Computed values

Q: What does rev-vdW-DF2 give for copper diphosphide (space group P21/c)?
A: The calculated maximum gap around the Fermi energy is 0.785 eV and the calculated energy gap between occupied and unoccupied states is 0.785 eV.
As measured, CuP2 (P21/c) has a band gap of 1.51 eV (optical absorption edge at room temperature).

Task: estimate the HSEsol result for W-site As in huanzalaite (magnesium wolframate) (1/8 substitution).
Answer: calculated maximum gap around the Fermi energy 2.958 eV, calculated energy gap between occupied and unoccupied states 1.315 eV, total spin magnetic moment of the cell 1 Bohr magnetons and largest single-site spin moment (m_max) 0.423 Bohr magnetons
In the lab, undoped MgWO4 (wolframite, P2/c) shows a band gap of 4.06 eV (direct, optical absorption).

Q: What does hybrid DFT (HSE06) give for Sc2HfSiO7 (space group Cm)?
A: The calculated maximum gap around the Fermi energy is 6.413 eV and the calculated energy gap between occupied and unoccupied states is 6.413 eV.

Q: What does r2SCAN0 give for a neutral La-on-Ba antisite in Ba2LaRuO6 (space group P-1) (30-atom cell) (remark: not the ground state; doubtful)?
A: The calculated maximum gap around the Fermi energy is 1.145 eV.

Q: What does B3PW91 give for a neutral Sn vacancy in La2PbSnO6 (space group R3) (40-atom cell)?
A: The calculated maximum gap around the Fermi energy is 2.407 eV and the calculated energy gap between occupied and unoccupied states is 2.407 eV.

Q: What does DFT-PBEsol give for Lu-site Zr (site 2 of 3) in lutetium sesquitelluride (space group R-3) (1/12 substitution)?
A: The calculated maximum gap around the Fermi energy is 0.247 eV and the calculated energy gap between occupied and unoccupied states is 0.000 eV.

Task: estimate the DD-RSH-CAM result for Lu-site Nb in zircon-type lutetium vanadate (1/6 substitution).
Answer: calculated maximum gap around the Fermi energy 4.253 eV and calculated energy gap between occupied and unoccupied states 1.277 eV
Measurements on LuVO4 (I41/amd) find an optical gap of 3.76 eV (at an unstated temperature, by optical absorption, on a single crystal).

Task: estimate the hybrid DFT (HSE06) result for InGa7P5As3 (space group Pm).
Answer: calculated maximum gap around the Fermi energy 1.752 eV and calculated energy gap between occupied and unoccupied states 1.752 eV

Q: What does hybrid DFT (HSE06) give for the neutral Br vacancy in a sheet of H3OBr (35-atom supercell)?
A: The calculated maximum gap around the Fermi energy is 3.764 eV, the calculated energy gap between occupied and unoccupied states is 1.578 eV, the total spin magnetic moment of the cell is 1 Bohr magnetons and the largest single-site spin moment (m_max) is 0.028 Bohr magnetons.

Task: estimate the hybrid DFT (HSE06) result for the neutral S vacancy in platinum disulphide (space group Fd-3m) (24-atom supercell).
Answer: calculated maximum gap around the Fermi energy 0.952 eV and calculated energy gap between occupied and unoccupied states 0.952 eV
In experiments on undoped PtS2 (P-3m1), the band gap is 0.7 eV (powder, quoted from Hulliger).

Q: What does rev-vdW-DF2 give for a neutral Cd interstitial in CdAt2 (space group R-3m) (24-atom cell)?
A: The calculated maximum gap around the Fermi energy is 0.481 eV and the calculated energy gap between occupied and unoccupied states is 0.000 eV.

Task: estimate the hybrid DFT (HSE06) result for In-site Zn in LiInSi2O6 clinopyroxene (1/4 substitution).
Answer: calculated maximum gap around the Fermi energy 4.942 eV, calculated energy gap between occupied and unoccupied states 0.758 eV, total spin magnetic moment of the cell 1 Bohr magnetons and largest single-site spin moment (m_max) 0.334 Bohr magnetons

Q: What does DFT (r2SCAN) give for neutral H at an interstitial site in Ca4Sb2S (space group I-42d) (28-atom supercell)?
A: The calculated maximum gap around the Fermi energy is 1.450 eV and the calculated energy gap between occupied and unoccupied states is 0.000 eV.

Task: estimate the optPBE-vdW result for the cesium indium sulfide CsIn5S8 (space group C2/m).
Answer: calculated maximum gap around the Fermi energy 1.402 eV and calculated energy gap between occupied and unoccupied states 1.402 eV

Q: What does PBEsol+D3 give for Br-site Cl in vacancy-ordered double perovskite cesium hexabromotellurate(IV) (1/24 substitution)?
A: The calculated maximum gap around the Fermi energy is 1.683 eV and the calculated energy gap between occupied and unoccupied states is 1.683 eV.
Experiment gives undoped Cs2TeBr6 (Fm-3m) an optical gap of 2.68 eV (powder, UV-visible absorption).

Q: What does DFT (LDA) give for Si-site Te (site 1 of 2) in silicon(IV) oxide (space group P212121) (1/8 substitution)?
A: The calculated maximum gap around the Fermi energy is 3.782 eV and the calculated energy gap between occupied and unoccupied states is 3.782 eV.
Experimentally, undoped SiO2 (phase not stated) has a band gap of 9.0 eV (300 K).

Q: What does revPBE0 give for kesterite BeCu2SnSe4?
A: The calculated maximum gap around the Fermi energy is 1.862 eV and the calculated energy gap between occupied and unoccupied states is 1.862 eV.

Q: What does PBE0 give for the vanadium niobium oxide VNbO4 (space group C2/c) (remark: doubtful)?
A: The calculated maximum gap around the Fermi energy is 2.547 eV.

Task: estimate the DFT-PBEsol result for N-site O (site 2 of 4) in gallium aluminum nitride Ga2Al5N7 (space group Imm2) (dopant: O, 7.14%).
Answer: calculated maximum gap around the Fermi energy 2.609 eV and calculated energy gap between occupied and unoccupied states 0.000 eV

Q: What does HSEsol give for a neutral Cl vacancy in a sheet of AsSeCl (36-atom cell)?
A: The calculated maximum gap around the Fermi energy is 1.225 eV and the largest single-site spin moment (m_max) is 0.086 Bohr magnetons.

Q: What does PBE0-1/3 give for the potassium sodium magnesium phosphide KNaMg2P2 (space group P4mm)?
A: The calculated maximum gap around the Fermi energy is 3.331 eV and the calculated energy gap between occupied and unoccupied states is 3.331 eV.

Q: What does r2SCAN50 give for Bi3SbSeTe5 (space group Cm)?
A: The calculated maximum gap around the Fermi energy is 2.407 eV and the calculated energy gap between occupied and unoccupied states is 2.407 eV.

Q: What does r2SCANh give for Mn-site vanadium in ilmenite-type CoMnO3 (1/8 substitution) (remark: doubtful)?
A: The calculated maximum gap around the Fermi energy is 1.552 eV.

Q: What does DFT (LDA) give for I-site Br (next to 6 Ca) in SrCaNI (space group P-6m2) (1/8 substitution)?
A: The calculated maximum gap around the Fermi energy is 2.045 eV and the calculated energy gap between occupied and unoccupied states is 2.045 eV.

Task: estimate the N12-SX result for N-site P (next to 1 Ge, 1 Hf and 2 Si) in HfGe3Si2N8 (space group C2/m) (1/16 substitution).
Answer: calculated maximum gap around the Fermi energy 1.471 eV and calculated energy gap between occupied and unoccupied states 1.471 eV

Task: estimate the DFT-PBEsol result for O-site P (5-fold site) in orthorhombic strontium tin oxide (space group Pnma) (1/24 substitution).
Answer: calculated maximum gap around the Fermi energy 0.452 eV and calculated energy gap between occupied and unoccupied states 0.452 eV
When undoped SrSnO3 (Pnma) is measured, the band gap is 3.93 eV.

Q: What does CAM-B3LYP give for Si-site Sn in davemaoite (monocalcium silicate) (space group Pm-3m) (1/8 substitution)?
A: The calculated maximum gap around the Fermi energy is 8.691 eV and the calculated energy gap between occupied and unoccupied states is 8.691 eV.

Task: estimate the DD-RSH-CAM result for the neutral O vacancy in strontium zincate (space group P3121) (36-atom supercell).
Answer: calculated maximum gap around the Fermi energy 3.843 eV and calculated energy gap between occupied and unoccupied states 3.843 eV
When SrZnO2 (Pnma) is measured, the band gap is 3.95 eV (nanostructure, optical absorption edge).

Q: What does HSE06+D3 give for silver(I) tricyanomethanide (space group Ima2)?
A: The calculated maximum gap around the Fermi energy is 4.873 eV and the calculated energy gap between occupied and unoccupied states is 4.873 eV.

Task: estimate the MVS result for Na4NiTeO6 (space group P-1).
Answer: calculated maximum gap around the Fermi energy 2.711 eV and calculated energy gap between occupied and unoccupied states 2.711 eV

Q: What does hybrid DFT (HSE06) give for Cd-site Zn in wurtzite cadmium(II) selenide (space group P63mc) (1/18 substitution)?
A: The calculated maximum gap around the Fermi energy is 1.595 eV and the calculated energy gap between occupied and unoccupied states is 1.595 eV.
Experiment gives undoped CdSe (hexagonal, P63mc) a band gap of 1.7 eV.

Q: What does hybrid DFT (HSE06) give for GeCu2O4 (space group Fddd)?
A: The calculated maximum gap around the Fermi energy is 3.207 eV, the calculated energy gap between occupied and unoccupied states is 3.207 eV and the largest single-site spin moment (m_max) is 0.763 Bohr magnetons.
In experiments on GeCu2O4 (I41/amd), the ordered moment is 0.89 μB (for Cu, 2 K, neutron powder diffraction).